First-principles data

formula & space group & functional & remark & calculated energy gap [eV] & experimental value \\
\hline
KZr2Ni2Bi3 & P-3m1 & DFT-r2SCAN & - & 0.00 & - \\
LiPtAsO5 & C2/c & DFT-r2SCAN & - & 2.62 & - \\
cubic TlTaO$_3$ & Pm-3m & DFT-PBEsol & - & 0.61 & - \\
monoclinic Tl$_4$CdNb$_2$O$_8$ & C2/m & DFT-HSE06 & - & 3.19 & - \\
monoclinic Zn$_2$Sn$_2$AsP$_3$ & C2 & DFT-HSE06 & - & 1.40 & - \\
orthorhombic HfSnS$_3$ & Pnma & HSE06+D3 & - & 1.41 & - \\
orthorhombic Mn$_3$GeO$_8$ & Pmmm & DFT-HSE06 & - & 1.69 & - \\
PON & P41 & DFT-HSE06 & - & 7.25 & - \\
orthorhombic sodium metaantimonite (NaSbO$_2$) & Pca2$_1$ & DFT-HSE06 & - & 4.02 & - \\
hexagonal NbBeB & P6$_3$/mmc & DFT-r2SCAN & - & 0.00 & - \\
rhombohedral lanthanum tungsten nitride & - & r2SCANh & - & 2.09 & band gap 1.2 eV (powder) \\
TiWO5 & Cm & DFT-HSE06 & - & 2.53 & - \\
hexagonal boron monosulfide (BS) & P6$_3$/mmc & DFT-HSE06 & - & 2.60 & BS (rhombohedral layered r-BS, R-3m): band gap 3.1 eV (powder, 300 K, UV-visible absorption spectroscopy) \\
rhombohedral GeSe & R3m & DFT-HSE06 & - & 0.69 & GeSe (Pnma): band gap 1.2 eV (optical) \\
orthorhombic ZnAlNOF$_6$ & Ima2 & HSE06+D3 & - & 3.87 & - \\
monoclinic SmAcBe$_2$O$_5$ & P2$_1$/c & DFT-HSE06 & 4f levels left out & 5.93 & - \\
rocksalt barium monosulfide & Fm-3m & DFT-HSE06 & - & 3.14 & band gap 4.0 eV \\
BaNiTe2 & Cmcm & DFT-HSE06 & - & 0.40 & - \\
rhombohedral MnZnAl$_2$Sb$_2$Te$_2$ & R3m & DFT-HSE06 & - & 1.86 & - \\
monoclinic GeSiAs$_2$ & Pm & DD-RSH-CAM with spin-orbit coupling & - & 1.91 & - \\
Pb2ZnCoGe2O8 & P3 & r2SCAN+U & - & 3.07 & - \\
trigonal LiGaGeSi$_4$As$_2$ & P3m1 & r2SCAN+rVV10 & - & 0.00 & - \\
orthorhombic distrontium iridium tetroxide (Sr$_2$IrO$_4$) & Pbam & DFT-r2SCAN & - & 0.00 & Sr2IrO4 (I41/acd): band gap 0.62 eV (charge gap, approximate) \\
orthorhombic Ag$_3$PTe$_4$ & Pmn2$_1$ & DFT-HSE06 & - & 0.64 & - \\
hexagonal AlC$_6$As & P6$_3$mc & TASK & - & 3.28 & - \\
YBi3O6 & Ia-3 & DFT-HSE06 & - & 3.57 & - \\
cubic K$_8$SnSb$_4$ & Fd-3m & DFT-HSE06 & - & 0.83 & - \\
monoclinic Ag$_2$HgP$_8$ & P2$_1$/c & r2SCAN+rVV10 & - & 0.89 & - \\
rhombohedral HgIn$_4$P$_4$S & R3m & r2SCAN+rVV10 & - & 0.77 & - \\
trigonal Mo$_2$SiSe$_4$S$_2$ & P-3m1 & DFT-HSE06 & - & 0.72 & - \\
triclinic BeZn$_8$As$_6$ & P-1 & DFT-HSE06 & - & 0.98 & - \\
orthorhombic ZrNbO$_3$N & Pca2$_1$ & HSEsol & - & 3.02 & - \\